PBE+D3(BJ) predicts that Al5P2As3 (R3m) (-1% biaxial strain in the (0001) plane) has a hole mass (harmonic mean over directions) of 0.300 m_e, an energy relative to the unstrained cell of 2.425 meV/atom and a mean in-plane stress, positive in tension of -1.803 GPa.

PBE+D3(BJ)-ATM predicts that SnZrO₃ (R3m) ((0001) biaxial strain, ε = -1%) has a volume of 14.6 Å³ per atom.

PET-OMat-S (machine-learned potential) predicts that NiWSi4 (F222) has a volume of 13.4 Å³ per atom.

r2SCAN+rVV10 predicts that AgAl (P-6m2) has a density of states within about 0.2 eV of the Fermi level of 0.216 states/eV per atom, a mean Fermi velocity of 10.41 10⁵ m/s, a Drude plasma energy (mean over directions) of 6.679 eV, a Drude plasma energy (in the basal plane) of 6.643 eV, a Drude plasma energy (along c) of 6.752 eV and a resistivity times mean free path, ρλ (mean over directions) of 13.31 10⁻¹⁶ Ω m².

PET-MAD-S 1.6+D3(BJ) (machine-learned potential) gives Ba₃Sn₂As₄ (P2₁/c) (under uniaxial strain of +3.6% in the [001] direction) a volume of 33.2 Å³ per atom. In the lab, unstrained Ba3Sn2As4 (P21/c) shows a volume of 32.65 Å³/atom (diffraction).

DFT-PBEsol predicts that InGa₂Al₃P₆ (Cm) has a lattice constant a of 12.96 Å, a lattice constant b of 3.905 Å, a lattice constant c of 11.06 Å, a density of 3.418 g/cm³, a mean distance to the nearest neighbour of 2.371 Å and a β of the conventional cell of 115.2 °.

PBE+D3(BJ) predicts that In₈TeSSe₆ (R3m) ((0001) biaxial strain, ε = -1%) has an electron effective mass of 0.09 electron masses.

DFT (LDA) predicts that RuCo2Ag (P3m1) has a magnetic moment of 0.72 μB per atom.

DFT-PBE predicts that HfTaNb₂C₄ (C2/m) ((001) biaxial strain, ε = -2%) has a density of states within about 0.2 eV of the Fermi level of 0.312 states/eV per atom.

DFT-PBEsol gives CaY₂CrO₆ (R3̄) a formation energy of -2.95 eV per atom.

PET-MAD-S 1.6 (machine-learned potential) predicts that rock-salt TiN ((001) biaxial strain, ε = -1.5%) has an energy relative to the unstrained cell of 8.668 meV/atom and a mean in-plane stress, positive in tension of -10.04 GPa.

MACE-MPA-0 (machine-learned potential) gives Ga₃Al₂N₂As₃ (R3m) (under uniaxial strain of -2.25% in the [0001] direction) a volume of 18.1 Å³ per atom.

rigid-ion Morse (force field) gives Mg₃ZnO₄ (R3̄m) a shear modulus (Hill average) of 103.6 GPa, a Young's modulus (Hill average) of 259.2 GPa, an elastic constant C11 of 314.4 GPa, an elastic constant C12 of 105.5 GPa, an elastic constant C13 of 100.5 GPa and an elastic constant C33 of 319.6 GPa.

DFT-PBEsol gives Al₄P₃Sb (Cm) a lowest optical phonon at the zone centre (negative if imaginary) of 64.45 cm⁻¹.

DFT-PBEsol predicts that Al₆P₅As (P3m1) has an electron effective mass of 0.32 electron masses.

DFT-PBEsol gives In₂GaAlP₄ (I4̄) a density of 4.136 g/cm³, a mean distance to the nearest neighbour of 2.407 Å, a lattice constant a of 5.665 Å, a lattice constant c of 11.26 Å and a mean distance from the P site to its 4 nearest neighbours of 2.451 Å.

PBE+D3(BJ) predicts that zinc-blende ZnO has a shear modulus (Hill average) of 38.43 GPa, a Young's modulus (Hill average) of 105.4 GPa, an elastic constant C11 of 160.7 GPa, an elastic constant C12 of 123.6 GPa and an elastic constant C44 of 62.31 GPa. Experimentally, ZnO (P63mc) has a Young's modulus of 120 GPa (303 K). Experimentally, ZnO (hexagonal, P63mc) has a shear modulus of 45 GPa (polycrystal, 293 K).

DFT (r2SCAN) gives MgHgZn2Te4 (P-4m2) (-1.5% uniaxial strain along [100]) a hole mass (harmonic mean over directions) of 0.242 m_e, an energy relative to the unstrained cell of 1.170 meV/atom and a uniaxial stress, positive in tension of -0.796 GPa.

DFT-PBE predicts that YPdC₂ (Amm2) has a calculated band gap of 0.00 eV.

r2SCANh gives AgInS₂ (Fdd2) a calculated band gap of 1.39 eV. Experimentally, AgInS2 (phase not stated) has a band gap of 1.9 eV (300 K, thermal gap).

DFT-PBEsol predicts that InAlSb2 (Cm) has a volume of 25.3 Å³ per atom.

DFT-PBE predicts that PtVCSn (P3m1) (external pressure of 12 GPa) has a lattice constant a of 3.194 Å, a lattice constant c of 14.21 Å, a density of 9.964 g/cm³ and a mean distance to the nearest neighbour of 2.144 Å.

GW (G0W0 from LDA) predicts that CsAuTe (Pmma) (-3.6% biaxial strain in the (001) plane) has a calculated band gap of 1.41 eV.

MEAM (force field) gives Pd2Co3 (R-3m) (remark: without LO-TO splitting) a highest zone-center phonon of 319 cm⁻¹.